When Cs2In2O16Te6 (P-1, no. 2) is calculated with B3LYP, the calculated E_gap is 4.73 eV.

We ran MS2 on CdTe and found that its mean atomic volume is 34.4 A^3/atom. When it is measured, the volume is 34.01 Å³/atom (diffraction).

We ran OFR2 on PrPt (Pnma, no. 62) and found that its a-axis lattice constant is 7.357 Å, its lattice constant b is 4.564 Å and its lattice parameter c is 5.695 Å.

We ran PBEsol on O6RbScSe2 (P6_3mc, no. 186) and found that its formation enthalpy is -1.81 eV per atom.

When rhombohedral AgO3Ta (R3c, no. 161) (based on the r2SCAN crystal structure) is calculated with HSE06, the calculated E_gap is 3.41 eV.

When Cs2CuNbSe4 (Fddd) is calculated with B3LYP, the mean atomic volume is 37.9 A^3/atom. In the lab, it shows a volume of 33.39 Å³/atom (293 K, diffraction).

We ran CAM-B3LYP on B3Ba6S12Sb (P2_1/c, no. 14) (structure from r2SCAN with the rVV10 vdW correction) and found that its calculated E_gap is 6.19 eV.

When BiISe (Pnma, no. 62) is calculated with B3LYP (remark: it relaxed far from the starting structure), the a-axis lattice constant is 9.640 Å, the lattice constant b is 4.368 Å and the lattice parameter c is 13.256 Å. As measured, it has a = 8.707, b = 4.22, c = 10.584 Å (on the paper's own axes).

When Th3P4-type Nd3Te4 is calculated with revTPSS, the mean atomic volume is 30.2 A^3/atom. Experiment gives it a volume of 29.95 Å³/atom (diffraction).

When IrS2 (Pnma) (on the r2SCAN structure) is calculated with r²SCAN0, the calculated E_gap is 1.88 eV. Experiment gives IrS2 (Pnma) an optical gap of 0.9 eV (298 K).

We ran PBE0 on tetragonal KN3 and found that its ε∞ is 2.39. Measurements on it find an electronic permittivity of 2.3.

When tolbachite (Cl2Cu) is calculated with RPBE, the a-axis lattice constant is 11.819 Å, the lattice constant b is 3.342 Å, the lattice parameter c is 9.152 Å and the unit-cell angle β is 139.73 deg. When it is measured, a = 6.799, b = 3.294, c = 6.772 Å (monoclinic layered, 2.55 K, neutron powder diffraction, on the paper's own axes).

When Os (P6_3/mmc, no. 194) is calculated with r²SCAN0, the T_Debye is 516 K. In the lab, it shows a Debye temperature of 500 K (0 K).

When B2 RuZr is calculated with PBE, the magnetization M is 0.00 μB per atom.

We ran PET-OMat, Reuss's bound at 300 K, on a structure that the potential relaxed and DFT didn't on YAl2 (Fd-3m) and found that its B0 is 72 GPa. In experiments on it, the bulk modulus is 80 GPa.

We ran revPBE on hexagonal B2Re and found that its formation enthalpy is -0.43 eV per atom.

When K2CuNbS4 (Fddd) is calculated with vdW-DF-cx, the calculated smallest direct band-gap energy Eg,dir is 2.20 eV.

When spinel Co2O4Zn is calculated with PBE+U, the highest Γ phonon frequency (with NAC) is 683 cm^-1.

When Co3Al2Si3O12 (Ia-3d) is calculated with HSE06, the spin moment per Co atom is 2.69 μB.

When ZnWO4 (P2/c) is calculated with PBE, the P-wave velocity is 4.90 km s⁻¹, the vT is 2.29 km s⁻¹ and the T_Debye is 334 K.

We ran B3LYP on delafossite CuAlO2 (R-3m) and found that its ε∞ is 4.45. When CuAlO2 (R-3m) is measured, the electronic permittivity is 3.6 (single crystal, along c, refractive index from interference fringes).

We ran PBE0 on orpiment (As2S3) (structure from r2SCAN with the rVV10 vdW correction) and found that its calculated E_gap is 3.42 eV. As measured, it has a band gap of 2.5 eV (monoclinic).

We ran SCAN on Cd2Sb2Sr (P-3m1, no. 164) and found that its a-axis lattice constant is 4.713 Å and its lattice parameter c is 7.812 Å. In the lab, Cd2Sb2Sr (P-3m1) shows a = 4.709, c = 7.822 Å (diffraction).

When GdPd (Cmcm, no. 63) is calculated with PBE (remark: in its own antiferromagnetic order), the magnetization M is 0.00 μB per atom.